Calculated properties

Within GGA-PBEsol, cubic LiZrRuAs (#216) (using the LiZrRuSb cell parameters) is found to have a N(E) within ~0.2 eV of EF of 0.077 states/eV per atom.
Within r²SCAN, monoclinic NaInSTe (#9) (remark: doubtful) is found to have a reciprocal of the direction-averaged inverse hole effective mass of 1.044 mₑ.
AlGa3P4 (P3m1) was studied in GFN1-xTB (tight binding) (remark: without LO-TO splitting), where its highest Γ-point phonon frequency equals 383 1/cm.
tetragonal TiTaSb (#139) (+1.8% [001]/[110] shear strain) was studied in HSE, where its calculated band gap equals 0.0 eV.
Within PBEsol on HSE06 bands + spin-orbit coupling, trigonal ordered In0.5Ga0.5P (#156) (P = 1.5 GPa) is found to have a spherically averaged electron mobility μn (300 K) of 2106 cm² V⁻¹ s⁻¹, an in-plane (basal) electron mobility at room temperature of 2357 cm² V⁻¹ s⁻¹, an electron mobility along the c axis at room temperature of 1604 cm² V⁻¹ s⁻¹, a Tr(μh)/3 at room temperature of 189.6 cm² V⁻¹ s⁻¹, a 300 K ab-plane hole mobility μh of 224.6 cm² V⁻¹ s⁻¹ and a c-axis hole mobility at room temperature of 119.4 cm² V⁻¹ s⁻¹. In experiments on In0.5Ga0.5P (alloy, F-43m), the electron mobility is 3000 cm²/(V s) (2e+15 carriers per cm³, 300 K, undoped, n-type), the electron mobility is 3000 cm²/(V s) (2e+15 carriers per cm³, 300 K, n-type, undoped) and the hole mobility is 40 cm²/(V s) (1e+18 carriers per cm³, 300 K, p-type, Zn-doped).
antiperovskite Sr3SnO (Pm-3m) (-2.4% biaxial strain in the (001) plane) was studied in LDA, where its atomic volume equals 25 Å^3/atom.
CoNi2Ru (I4/mmm) was studied in r²SCAN (remark: doubtful: two programs disagree under PBEsol), where its ΔE_mix vs. P4/mmm CoNi3 and P4/mmm CoRu3 equals 165.3 meV per atom.
Within LDA, rhombohedral InAl6P6As (#160) (using the GaAl6P6As cell parameters) is found to have a calculated minimum direct band gap of 1.972 eV.
Within optB88-vdW, tetragonal Na2GeMoN4 (#82) ([001] axis strained by +1.6%, remaining dimensions unchanged) is found to have a calculated minimum direct band gap of 1.848 eV.
Within r²SCAN, monoclinic K2NaInI4 (#10) is found to have a reciprocal of the direction-averaged inverse hole effective mass of 1.222 mₑ.
Within vdW-DF2, zinc-blende CdTe (F-43m) (-2% biaxial strain in the (111) plane) is found to have an atomic volume of 38 Å^3/atom. In experiments on unstrained CdTe (F-43m), the volume is 34.01 Å³/atom (diffraction).
rhombohedral MnCo2Zn4 (#166) was studied in GGA-PBEsol, where its N(E) within ~0.2 eV of EF equals 0.475 states/eV per atom, its degree of spin polarisation around EF equals 15.30 % and its highest spin moment of any atom equals 2.900 μ_B.
GaAs was studied in HSE, where its calculated band gap equals 1.3 eV. When GaAs (F-43m) is measured, the band gap is 1.43 eV (zincblende).
Within HSE, tetragonal K2PtH4 (#139) is found to have an atomic volume of 19 Å^3/atom.
YPdP (P63/mmc) was studied in r2SCAN+rVV10, where its N(E) within ~0.2 eV of EF equals 0.331 states/eV per atom.
In2Ga2PSb3 (P3m1) (-1.6% uniaxial strain along [0001]) was studied in GGA-PBEsol (remark: without LO-TO splitting), where its highest Γ-point phonon frequency equals 307 1/cm.